At the r2SCAN+D3(BJ) level, La(Zr) (site 1 of 3) in HfZr₃S₇Se in P3m1, No. 156 (1 in 9) shows a lattice constant a of 3.687 Å, a lattice constant c of 23.67 Å, a mean distance from the doped site to its 6 nearest neighbours of 2.905 Å and a change in volume per atom of 1.406 %. At the r2SCAN level, TaCo₃ in I4/mmm, No. 139 shows a lattice constant a of 3.604 Å, a lattice constant c of 7.458 Å, a density of 12.26 g/cm³, a mean distance to the nearest neighbour of 2.549 Å and a shortest distance between two atoms of 2.549 Å. Measurements on TaCo3 (α, Cu3Au type, Pm-3m) find a density of 12.25 g/cm³ (X-ray density, metastable phase, X-ray diffraction). At the PBEsol level, IrRh2Co4 in C2/m shows a lattice constant a of 8.505 Å, a lattice constant b of 2.607 Å, a lattice constant c of 7.587 Å, a density of 12.55 g/cm³, a mean distance to the nearest neighbour of 2.510 Å and a β of the conventional cell of 94.35 °. At the r2SCAN level, Au3Ag2In in Pmmn shows a lattice constant a of 4.852 Å, a lattice constant b of 8.673 Å, a lattice constant c of 5.143 Å, a density of 14.14 g/cm³, a mean distance to the nearest neighbour of 2.883 Å and a shortest distance between two atoms of 2.880 Å. At the r2SCAN level, Ge(Ga) in Sc₄RuCu₂Ga in R3̄m, No. 166 (1 in 4) shows a lattice constant a of 4.593 Å, a lattice constant c of 22.64 Å, a mean distance from the doped site to its 14 nearest neighbours of 3.045 Å and a change in volume per atom of -0.061 %. According to r2SCAN, Cd(Mo) in beta-MoSi₂ in P6₂22, No. 180 (1 in 9) has a lattice constant a of 4.645 Å, a lattice constant c of 6.611 Å, a mean distance from the doped site to its 10 nearest neighbours of 2.723 Å and a change in volume per atom of 3.202 %. According to r2SCAN, Au substituting for Ir (next to 3 In and 6 Y) in Y3Ir2In4 in P-6 (25% Au) (remark: doubtful: the k-mesh, or the interpolation on it, may be too coarse) has a lattice constant a of 7.780 Å and a lattice constant c of 3.926 Å. At the HSE06 level, Ba₄N₂ClI in C2/m, No. 12 shows a lattice constant a of 4.145 Å, a lattice constant c of 47.77 Å, a density of 5.184 g/cm³, a mean distance to the nearest neighbour of 2.969 Å and a mean distance from Cl to its 6 nearest neighbours of 3.337 Å. At the r2SCAN level, In(Zn) in BeZnSi₂P₄ in I4̄, No. 82 (1 in 5) shows a lattice constant a of 5.258 Å, a lattice constant c of 10.39 Å, a mean distance from the doped site to its 4 nearest neighbours of 2.491 Å and a change in volume per atom of 1.138 %. According to r2SCAN, Ni₃Ga₂Al in P3̄m1, No. 164 has a lattice constant a of 4.057 Å and a lattice constant c of 4.985 Å. At the r2SCAN level, CaAgTaS₄ in Cmcm, No. 63 shows a lattice constant a of 7.671 Å, a lattice constant b of 11.36 Å and a lattice constant c of 8.116 Å. At the PBEsol level, FeCr₂Te₄ in C2/m, No. 12 shows a lattice constant a of 12.85 Å, a lattice constant b of 3.924 Å and a lattice constant c of 6.710 Å. When FeCr2Te4 (C2/m) is measured, b = 3.938 Å (300 K, synchrotron powder XRD, on the paper's own axes). At the PBEsol level, In substituting for Sn (4-fold site) in Sr2Ag4GaSn3 in C222 (1 in 9) shows a lattice constant a of 6.428 Å, a lattice constant b of 6.464 Å, a lattice constant c of 11.45 Å, a mean distance from the doped site to its 4 nearest neighbours of 2.728 Å and a change in volume per atom of 0.021 %. According to r2SCAN, Au(In) in CuAu-type CuInS₂ (1 in 8) has a lattice constant a of 3.911 Å, a lattice constant c of 5.504 Å, a mean distance from the doped site to its 4 nearest neighbours of 2.470 Å and a change in volume per atom of -0.768 %. According to r2SCAN, Ba2LaRh in P4/nmm has a lattice constant a of 4.163 Å, a lattice constant c of 20.00 Å, a density of 4.949 g/cm³, a mean distance to the nearest neighbour of 3.230 Å and a shortest distance between two atoms of 2.905 Å. At the r2SCAN level, Ta4W3Mo in Pmmm shows a lattice constant a of 3.223 Å, a lattice constant b of 4.560 Å and a lattice constant c of 9.116 Å. At the r2SCAN level, In(Sn) in Ba₂CaSnSe₄ in P2/m, No. 10 (1 in 4) shows a lattice constant a of 7.709 Å, a lattice constant b of 4.470 Å, a lattice constant c of 7.773 Å, a mean distance from the doped site to its 6 nearest neighbours of 3.059 Å and a change in volume per atom of -0.319 %. At the r2SCAN level, Hf substituting for Ti in TiV3 in Fm-3m (1 in 8) shows a lattice constant a of 6.110 Å, a mean distance from the doped site to its 8 nearest neighbours of 2.713 Å and a change in volume per atom of 1.020 %. At the r2SCAN level, Ti(V) in Mg₃V₂O₈ in R3̄m, No. 166 (1 in 4) shows a lattice constant a of 6.039 Å, a lattice constant c of 13.67 Å, a mean distance from the doped site to its 4 nearest neighbours of 1.824 Å and a change in volume per atom of 1.154 %. According to r2SCAN, Ti₅NbRu₆ in Immm, No. 71 has a lattice constant a of 4.360 Å, a lattice constant b of 6.165 Å, a lattice constant c of 13.07 Å, a density of 8.870 g/cm³, a mean distance to the nearest neighbour of 2.652 Å and a shortest distance between two atoms of 2.641 Å. According to r2SCAN, Ge(As) (site 3 of 4) in InGa₃As₄ in Pm, No. 6 (1 in 16) has a lattice constant a of 6.747 Å, a lattice constant b of 4.059 Å, a lattice constant c of 7.048 Å, a mean distance from the doped site to its 4 nearest neighbours of 2.464 Å and a change in volume per atom of 0.022 %. At the r2SCAN level, Sn(Ti) (site 2 of 2) in Zr₂Ti₄NbN₇ in R3̄m, No. 166 (25% Sn) shows a lattice constant a of 3.118 Å, a lattice constant c of 58.90 Å, a mean distance from the doped site to its 6 nearest neighbours of 3.013 Å and a change in volume per atom of 13.53 %. At the HSE06 level, GaPTe₂Se₂ in P1, No. 1 shows a lattice constant a of 6.133 Å, a lattice constant b of 6.153 Å, a lattice constant c of 6.362 Å, a density of 4.612 g/cm³, a mean distance to the nearest neighbour of 2.337 Å and a mean distance from Ga to its 4 nearest neighbours of 2.541 Å. According to r2SCAN, Cd(Mg) in MgTiZn₆ in P4/mmm, No. 123 (1 in 4) has a lattice constant a of 4.011 Å, a lattice constant c of 7.547 Å, a mean distance from the doped site to its 12 nearest neighbours of 2.827 Å and a change in volume per atom of 0.323 %. According to r2SCAN, Hf substituting for Ta in ScTaRuIr in F-43m (1 in 8) has a lattice constant a of 6.370 Å, a mean distance from the doped site to its 8 nearest neighbours of 2.796 Å and a change in volume per atom of 0.534 %. According to r2SCAN, Rh(Zr) in zircon (ZrSiO₄) (1 in 6) has a lattice constant a of 6.598 Å, a lattice constant c of 6.006 Å, a mean distance from the doped site to its 8 nearest neighbours of 2.219 Å and a change in volume per atom of -0.472 %. According to r2SCAN, YSc₂Pd₄Zn in R3̄m, No. 166 has a lattice constant a of 4.596 Å, a lattice constant c of 23.62 Å, a density of 7.726 g/cm³, a mean distance to the nearest neighbour of 2.686 Å and a shortest distance between two atoms of 2.581 Å. According to PBEsol, Ce₃AlC in Pm3̄m, No. 221 has a lattice constant a of 4.854 Å. At the PBEsol level, IrCoGe2 in P4/mmm shows a lattice constant a of 2.900 Å, a lattice constant c of 6.265 Å, a density of 12.49 g/cm³, a mean distance to the nearest neighbour of 2.546 Å and a shortest distance between two atoms of 2.510 Å. According to PBEsol, Ag substituting for Ru in RuFeRhGa in F-43m (1 in 8) has a lattice constant a of 5.957 Å, a mean distance from the doped site to its 8 nearest neighbours of 2.629 Å and a change in volume per atom of 0.958 %. At the r2SCAN level, Pt(Ir) in A15 V₃Ir (1 in 8) shows a lattice constant a of 4.760 Å, a mean distance from the doped site to its 12 nearest neighbours of 2.679 Å and a change in volume per atom of 0.229 %. According to r2SCAN, Pt(Ir) in K₂NaIrH₆ in Fm3̄m, No. 225 (1 in 4) has a lattice constant a of 8.066 Å, a mean distance from the doped site to its 6 nearest neighbours of 1.667 Å and a change in volume per atom of 1.714 %.